At the HSE06 level, hexagonal K6BeO4 (potassium beryllium oxide) in P6_3mc shows a theoretical least direct gap of 2.76 eV.

At the r²SCANh level, chalcopyrite CaGeN2 shows a theoretical least direct gap of 4.09 eV, a theoretical band gap with spin-orbit coupling of 4.09 eV, a density of 4.47 g/cm³ and an energy above competing phases of 9 meV/atom.

At the HSE06+D3 level, rhombohedral DyBiTe3 (dysprosium bismuth telluride) in R3m (remark: 4f levels left out) shows a theoretical least direct gap of 1.26 eV.

At the HSE06 level, orthorhombic Sr2PaF11 (strontium protactinium fluoride) in Ibam shows a theoretical least direct gap of 3.85 eV.

According to HSE06, YBiMgSe4 in P2/m has a theoretical least direct gap of 2.18 eV and a theoretical band gap with spin-orbit coupling of 1.63 eV.

According to HSE06, monoclinic Ba3Fe2O6 (barium iron oxide) in P2_1/c has a theoretical least direct gap of 3.52 eV.

At the HSE06 level, Sr2PbO4 in Pbam shows a theoretical least direct gap of 2.83 eV and a theoretical band gap with spin-orbit coupling of 2.64 eV. Experiment gives it a band gap of 1.75 eV (orthorhombic Pbam, powder, 300 K, UV-Vis diffuse reflectance).

According to HSE06, NiWO4 in P2/c has a theoretical least direct gap of 4.06 eV. When NiWO4 (P2/c) is measured, the smallest direct gap is 3.0 eV (nanostructure, UV-Vis-NIR absorbance).

According to HSE06, cubic antiperovskite Mg3AsN has a theoretical least direct gap of 2.31 eV and a theoretical band gap with spin-orbit coupling of 2.23 eV.

According to PBE0, rhombohedral LuScN2 (lutetium scandium nitride) in R-3m has a theoretical least direct gap of 2.39 eV, a density of 8.32 g/cm³ and an energy above competing phases of 29 meV/atom.

According to HSE06, BaGa2Se4 in Cccm has a theoretical least direct gap of 2.95 eV and a theoretical band gap with spin-orbit coupling of 2.70 eV.

At the HSE06 level, monoclinic CaAlSiN3 in P2_1 shows a theoretical least direct gap of 4.78 eV, a density of 3.26 g/cm³ and an energy above competing phases of -17 meV/atom. As measured, CaAlSiN3 (Cmc21) has a density of 3.26 g/cm³ (Eu2+-activated phosphor). As measured, CaAlSiN3 (orthorhombic, Cmc21) has a band gap of 4.91 eV.